Simulation summary

We ran PBEsol on HSE06 bands + SOC on GePbS4 (space group I-4) and found that its mean mobility of electrons over crystal directions at 300 K is 16.67 cm²/(V s), its μ_e,ab (300 K) is 18.67 cm²/(V s) and its μ_e along c at 300 K is 12.66 cm²/(V s).

We ran GGA-PBEsol on InGaAl2Sb4 (space group Amm2) and found that its K_0 is 50 GPa.

We ran GGA-PBEsol on NaInSnF6 (space group P312) (+1% equibiaxial strain in (0001), other strain components zero) (remark: without LO-TO splitting) and found that its top zone-centre optical mode is 517 cm^-1.

We ran Hartree-Fock on In4Ga3P3As4 (space group R3m) and found that its V/N is 25.9 Å3/atom.

When CaSr2As2 (space group P-3m1) is calculated with PET-MAD-S 1.6 (machine-learned potential), the polycrystalline shear modulus in the Voigt-Reuss-Hill approximation is 16.43 GPa, the Hill-averaged Young's modulus is 42.71 GPa, the C11 is 66.58 GPa, the C12 is 34.40 GPa, the C13 is 29.08 GPa and the C33 is 32.51 GPa.

When Al2Tl2OSe3 (space group P3m1) is calculated with HSE, the electron band mass is 0.28 m0.

We ran HISS on InSnSb2 (space group Cmmm) (fixed AuSnSb2 cell) (remark: without LO-TO splitting) and found that its top zone-centre optical mode is 149 cm^-1.

When BaCa3Se4 (space group Pm-3m) is calculated with OFR2, the electron band mass is 0.41 m0.

We ran r²SCAN on CaSbO2Cl (space group P21/m) (+2% biaxial strain parallel to (001)) and found that its softest optical mode frequency at q = 0 (negative if unstable) is 79.32 cm^-1, its average ε_∞ is 3.598 and its directionally averaged long-wavelength refractive index is 1.897.

We ran SevenNet-0 (machine-learned potential) on BeHgGeSe4 (space group I-4) and found that its V/N is 25.2 Å3/atom.

When NbV2Al (space group I4/mmm) is calculated with r²SCAN+rVV10, the density of states within about 0.4 eV of the Fermi energy is 0.775 states/eV per atom and the mixing energy relative to V3Al and Nb3Al in the P4/mmm structure is 56.45 meV per atom.

We ran HSE06+D3(BJ) on Bi2Te3-type In2Te3 (space group R-3m) (uniaxially strained by +1.2% along [0001]) and found that its density of states within about 0.2 eV of the Fermi energy is 0.163 states/eV per atom, its strain energy is 0.614 meV per atom and its tension-positive uniaxial stress is 0.534 GPa.

When TiAl2 (space group P63/mmc) is calculated with HSEsol+SOC, the calculated electronic band gap is 0.00 eV.

When Hf4BN3 (space group Pm-3m) is calculated with r²SCAN (remark: doubtful: two programs disagree under PBEsol), the formation enthalpy is -1.67 eV per atom.

When Zn3Se2Te (space group Pmm2) is calculated with Stillinger-Weber (force field), the K_0 is 74 GPa.

We ran r²SCAN on SnGeSi2O8 (space group C2/m) and found that its V/N is 9.2 Å3/atom.

When Ba4MgZn (space group P4/mmm) is calculated with GGA-PBEsol, the C33 is 22.43 GPa, the C44 is 11.11 GPa, the ν_H is 0.203, the polycrystalline longitudinal elastic wave velocity v_l is 2.609 km s⁻¹, the transverse sound velocity v_t of the polycrystalline aggregate is 1.593 km s⁻¹ and the Θ_D (elastic) is 149.4 K.

We ran r²SCAN+D3(BJ) on ScYO3 (space group P21/m) and found that its formation enthalpy is -3.67 eV per atom.

We ran PET-OMat-S (machine-learned potential) on Ta3CN2 (space group Amm2) and found that its softest optical mode frequency at q = 0 (negative if unstable) is 145.3 cm^-1.

We ran HSE on BaAl2S2Se2 (space group Cccm) and found that its calculated electronic band gap is 4.31 eV.

Experimentally, GaSe (P63/mmc) has a band gap of 2.0 eV. When β-GaSe is calculated with DD-RSH-CAM, the calculated electronic band gap is 2.33 eV.

We ran rigid-ion Morse (force field) on cubic perovskite BaZrO3 and found that its max. Γ phonon freq. (computed cell) is 928.5 cm^-1.

We ran TASK on CsAcSeS (space group P2/m) (remark: doubtful) and found that its electron band mass is 0.59 m0.

When Hf4N3 (space group I4/mmm) (fixed Nb4N3 cell) is calculated with r²SCAN, the ρ_ph(300 K) in the ab plane is 37.01 μΩ-cm, the phonon contribution to the c-axis resistivity at 300 K is 32.71 μΩ-cm, the total EPC strength λ is 0.775 and the mean free path l_e of conduction electrons at 300 K is 4.305 nm.

When Hf4S5Se3 (space group Pm) is calculated with rVV10, the calculated density is 6.412 g/cc, the average distance from each atom to its closest neighbor is 2.597 Å, the a is 6.429 Å, the lattice constant b is 3.716 Å, the unit-cell parameter c is 12.05 Å and the angle β between the conventional lattice vectors a and c is 90.39 deg.

We ran r²SCAN+D3(BJ) on PtSeSO8 (space group Cm) (+0.8% biaxial strain in the (010) plane) and found that its V/N is 13.6 Å3/atom.

We ran r²SCAN on TiVWN3 (space group P-6) and found that its calculated density is 9.566 g/cc, its average distance from each atom to its closest neighbor is 2.119 Å, its a is 4.874 Å, its unit-cell parameter c is 2.740 Å and its average V-site bond length (6 nearest neighbors) is 2.112 Å.

We ran GGA-PBEsol on RbZn4P2Bi (space group R-3m) (fixed RbCd4P2Bi cell) and found that its softest optical mode frequency at q = 0 (negative if unstable) is 22.76 cm^-1.

When CsMg4PAs2 (space group P4/mmm) (at a pressure of 1.5 GPa) is calculated with HISS, the softest optical mode frequency at q = 0 (negative if unstable) is 49.32 cm^-1.

We ran GGA-PBEsol on Ca3SSe2 (space group Immm) (remark: doubtful) and found that its electron band mass is 0.38 m0.

We ran rev-vdW-DF2 on SiP (space group R-3m) (at a pressure of 3 GPa) and found that its softest optical mode frequency at q = 0 (negative if unstable) is 104.3 cm^-1.

When WMo2O8 (space group P-3m1) (+1.5% biaxial strain parallel to (0001)) is calculated with r²SCAN+rVV10, the V/N is 15.0 Å3/atom.